Q: What does DFT-LDA give for Sc substituting for Ti (site 2 of 2) in HfTi3O8 in C222 (1 in 9)?
A: The calculated largest energy gap near the Fermi level is 2.319 eV and the calculated electronic gap between occupied and empty levels is 0.000 eV.

Task: estimate the HSE06@PBE result for a neutral Zn-on-Mg antisite defect (ZnMg) (site 2 of 3) in ordered Mg0.75Zn0.25O in Pm, No. 6 (32 atoms/cell).
Answer: calculated largest energy gap near the Fermi level 4.209 eV and calculated electronic gap between occupied and empty levels 4.209 eV

Q: What does PBE0 give for NaCoZr2F11 in C2/m, No. 12?
A: The calculated largest energy gap near the Fermi level is 5.804 eV, the calculated electronic gap between occupied and empty levels is 5.804 eV and the largest on-site spin moment is 2.800 Bohr magnetons.

Task: estimate the DFT-LDA result for an O-on-Cl substitution (OCl) in CsHClF in Ima2, No. 46 (1 out of 8).
Answer: calculated largest energy gap near the Fermi level 3.213 eV and calculated electronic gap between occupied and empty levels 0.878 eV

Q: What does HSE06@PBE give for a neutral vacant Se site (VSe) (site 3 of 3) in Cd2Zn2SSe3 in Pm, No. 6 (32 atoms/cell)?
A: The calculated largest energy gap near the Fermi level is 1.955 eV and the calculated electronic gap between occupied and empty levels is 1.955 eV.

Task: estimate the PBE+rVV10L result for ordered InSe0.5S0.5 in R3m, No. 160.
Answer: calculated largest energy gap near the Fermi level 0.441 eV and calculated electronic gap between occupied and empty levels 0.441 eV

Task: estimate the DFT-LDA result for Hf substituting for Lu in KLuS2 in C2/m (under -1.5% of biaxial strain in the (10-10) plane, 25% Hf).
Answer: calculated largest energy gap near the Fermi level 1.681 eV and calculated electronic gap between occupied and empty levels 0.000 eV
In the lab, KLuS2 (R-3m) shows an optical gap of 4.03 eV (at room temperature, by photoluminescence excitation, on Eu-doped single-crystalline platelets).

Task: estimate the GGA-PBEsol result for a neutral vacant O site (VO) (site 3 of 5) in SiO2 in C2, No. 5 (24 atoms/cell).
Answer: calculated largest energy gap near the Fermi level 4.824 eV and calculated electronic gap between occupied and empty levels 4.824 eV
Experimentally, SiO2 (P3221) has an optical gap of 8.5 eV (the onset of absorption, not the exciton's peak, at 80 K, by optical absorption, on a single crystal).